DFT results

wurtzite AlSb (P6$_3$mc, #186) by WC (remark: without LO-TO splitting) → ω$_{max}$(Γ) 322 1/cm; vs observed: AlSb (F-43m): highest zone-centre phonon 319 cm⁻¹ (infrared reststrahlen reflectivity)
BaAg2ZrTe4 (Cmm2), +2% uniaxial strain along [100] by PBE (remark: without LO-TO splitting) → ω$_{max}$(Γ) 229 1/cm
MgCd2ZnS4 (P3m1) by PBEsol (remark: without LO-TO splitting) → ω$_{max}$(Γ) 370 1/cm
Ca$_2$O$_6$SnTi (I4/m, #87) by rigid-ion Morse (force field) (remark: without LO-TO splitting) → ω$_{max}$(Γ) 889 1/cm
CuNi3 (Pm-3m), at 4 GPa by PBEsol (remark: without LO-TO splitting) → ω$_{max}$(Γ) 306 1/cm
orthorhombic Ca2Si (Pnma), -2% uniaxial strain along [010] by SevenNet-0+D3(BJ) (machine-learned potential) (remark: without LO-TO splitting) → ω$_{max}$(Γ) 261 1/cm
BaHBr (P4/nmm) by PBE (remark: without LO-TO splitting) → ω$_{max}$(Γ) 825 1/cm
FeGeNiV (F-43m, #216) by SevenNet-l3i5 (machine-learned potential) (remark: without LO-TO splitting) → ω$_{max}$(Γ) 220 1/cm
GeO$_4$Sn (Cmmm, #65) by SevenNet-0+D3(BJ) (machine-learned potential) (remark: without LO-TO splitting) → ω$_{max}$(Γ) 776 1/cm
O$_5$SbTa (I4mm, #107) by LDA+U (remark: without LO-TO splitting) → ω$_{max}$(Γ) 1016 1/cm
Al2O3 (P-4m2) by PBEsol (remark: without LO-TO splitting) → ω$_{max}$(Γ) 789 1/cm; vs observed: Al2O3 (corundum, R-3c): highest zone-centre phonon 751 cm⁻¹ (ceramic, Raman backscattering)
Cl$_2$CuLi (R-3m, #166) by SevenNet-0 (machine-learned potential) (remark: without LO-TO splitting) → ω$_{max}$(Γ) 283 1/cm
Ir$_3$Si (Pm-3m, #221), with the lattice vectors of Ni$_3$Si by PBE (remark: without LO-TO splitting) → ω$_{max}$(Γ) 408 1/cm
Al2PAs (R3m) by PBE+D3(BJ) (remark: without LO-TO splitting) → ω$_{max}$(Γ) 425 1/cm
FeNi$_2$ (I4/mmm, #139) by PBE (remark: without LO-TO splitting) → ω$_{max}$(Γ) 279 1/cm
4H-CSi (P6$_3$mc, #186), (0001)-plane biaxial strain: -2.4% by PBEsol (remark: without LO-TO splitting) → ω$_{max}$(Γ) 932 1/cm; vs observed: unstrained CSi (3-layer polytype, F-43m): highest zone-centre phonon 795 cm⁻¹ (Raman)